| crystal | space group | case | theory | remark | result | lab value |
|---|---|---|---|---|---|---|
| In<sub>3</sub>NPAs | Imm2, no. 44 | - | PBEsol | - | bulk modulus B 77 GPa | - |
| CdSnO<sub>3</sub> | P2<sub>1</sub>/m, no. 11 | -2.25% uniaxial strain along [010], other dimensions held | PBEsol | without LO-TO splitting | ω<sub>max</sub>(Γ) 668 cm-1 | - |
| NaSc2BiO6 | R3 | - | r2SCAN | without LO-TO splitting | ω<sub>max</sub>(Γ) 658 cm-1 | - |
| Ca<sub>6</sub>MgCd<sub>3</sub>Ga<sub>2</sub> | I4mm, no. 107 | - | r2SCAN | - | lattice parameter along the a axis 5.319 Å; c-axis length 22.91 Å; mass per unit volume 3.799 g/cc; mean nearest-neighbour distance 3.234 Å; mean interatomic distance between gallium and its 8 nearest neighbouring atoms 3.181 Å | - |
| C54 TiGe<sub>2</sub> | - | -0.5% uniaxial strain along [001] | SCAN | - | mean atomic volume 15.6 Å³/atom | unstrained TiGe2 (Fddd): volume = 15.97 Å³/atom (diffraction) |
| Ba<sub>2</sub>SrCaS<sub>4</sub> | Cmmm, no. 65 | - | r2SCAN | - | lowest zone-center optical phonon frequency (negative if imaginary) 73.75 cm-1; mean clamped-ion dielectric constant 4.422; mean long-wavelength refractive index 2.103 | - |
| Y<sub>4</sub>P<sub>3</sub>Se | I4/mmm, no. 139 | - | HSE12s | - | computed band gap 0.00 eV | - |
| HfIrSn | F-43m, no. 216 | - | PBEsol | - | lowest zone-center optical phonon frequency (negative if imaginary) 141.4 cm-1; e-ph coupling constant 0.730; electron mean free path λ (300 K) 2.124 nm | - |
| Cu<sub>2</sub>Co<sub>2</sub>PtNi | P4/mmm, no. 123 | -0.5% biaxial strain in the (001) plane | PBEsol+DMFT | - | maximum long-time d-shell magnetic moment in the paramagnetic phase 1.456 Bohr magnetons; highest instantaneous on-site magnetic moment of the d electrons 1.815 Bohr magnetons; quasiparticle mass enhancement 4.217 | - |
| HfRhPtAu | Pmmm, no. 47 | - | LDA | - | lowest zone-center optical phonon frequency (negative if imaginary) 108.8 cm-1 | - |
| MgCN<sub>2</sub> | R-3m, no. 166 | - | r2SCAN+rVV10 | - | formation enthalpy -0.81 eV per atom | formation enthalpy = -61 kcal/mol (298 K) |
| TaPtSe3Te | Cm | -3.6% biaxial strain in the (100) plane, other dimensions held | r2SCAN+D3(BJ) | - | mean nearest-neighbour distance 2.530 Å; smallest first-neighbour distance of tantalum 2.453 Å; longest Ta bond length in the first coordination shell 2.943 Å | - |
| AlIn<sub>2</sub>GaPSb<sub>3</sub> | Pm, no. 6 | - | PBEsol | - | formation enthalpy -0.07 eV per atom | - |
| ScPO<sub>4</sub> | Cmmm, no. 65 | - | PET-OMAD-S (machine-learned potential) | - | lowest zone-center optical phonon frequency (negative if imaginary) 164.3 cm-1 | - |
| Mg<sub>2</sub>Ag<sub>6</sub>B | Fm-3m, no. 225 | - | LDA | - | DOS within ~0.2 eV of E<sub>F</sub> 0.245 states/eV per atom | - |
| Ti<sub>2</sub>InN MAX phase | - | - | PBEsol | without LO-TO splitting | ω<sub>max</sub>(Γ) 598 cm-1 | - |
| CdZn<sub>6</sub>Se<sub>7</sub> | R3m, no. 160 | - | PBEsol | doubtful | ε(0) 10.6 | - |
| Mg<sub>2</sub>Pt<sub>3</sub>Zn<sub>3</sub> | Amm2, no. 38 | - | PBEsol | - | lowest zone-center optical phonon frequency (negative if imaginary) 68.24 cm-1; e-ph coupling constant 0.200; electron mean free path λ (300 K) 23.43 nm | - |
| Na2InGaS4 | I-4 | - | AK13 | - | harmonic mean of the directional hole effective masses 1.327 m_e | - |
| ZrNbAl2Ga2 | Imm2 | - | PET-MAD-S 1.6 (machine-learned potential) | - | v<sub>t</sub> (polycrystal) 3.679 km/s; Debye temperature (elastic) 479.6 K | - |
| W3TiN4 | Pm | - | PBEsol | doubtful | bulk resistivity at room temperature 81.1 μΩ·cm | - |
| CaAg3Au2 | Imm2 | - | TPSS | - | DOS within ~0.4 eV of E<sub>F</sub> 0.377 states/eV per atom | - |
| rock-salt SrO | Fm-3m, no. 225 | -1.2% biaxial strain in the (110) plane | rigid-ion Morse (force field) | - | ΔE vs. the undeformed cell 2.190 meV/atom; average of the two in-plane principal stresses (tension taken as positive) -1.746 GPa | - |
| MgHg3S2Te2 | Pm | -0.8% biaxial strain in the (001) plane | r2SCAN | - | longest Mg bond length in the first coordination shell 2.429 Å; ε<sub>⊥</sub> (normal to the (001) plane) 0.945 % | - |
| Li2Tl2STe3 | C2 | +0.5% biaxial strain in the (001) plane | HSE06 | - | lowest zone-center optical phonon frequency (negative if imaginary) 42.55 cm-1 | - |
| L12 NbZn<sub>3</sub> | - | - | PET-OMat-S (machine-learned potential) | - | mean atomic volume 15.3 Å³/atom | volume = 15.22 Å³/atom (diffraction) |
| VSi<sub>5</sub>C<sub>6</sub> | P3m1, no. 156 | - | r2SCAN | - | lowest zone-center optical phonon frequency (negative if imaginary) 113.4 cm-1 | - |
| Sr2TiRuO6 | I4/m | at 20 GPa | SevenNet-l3i5 (machine-learned potential) | - | mean atomic volume 11.2 Å³/atom | - |
| HfTa<sub>2</sub>S<sub>5</sub>Se | P3m1, no. 156 | - | r2SCAN+D3(BJ)+SOC | - | mean atomic volume 20.7 Å³/atom | - |
| Sc2Ni8AlIn | Immm | - | WC | doubtful: it includes the strain energy of another functional's geometry | formation enthalpy -0.35 eV per atom | - |
| LuScO2BrCl | Pmm2 | - | HSE06+D3 | - | computed lowest direct band-gap energy E<sub>dir</sub> 5.141 eV | - |
| K<sub>2</sub>MgBrClI<sub>2</sub> | Immm, no. 71 | - | PBEsol | - | v<sub>t</sub> (polycrystal) 1.578 km/s; Debye temperature (elastic) 163.6 K | - |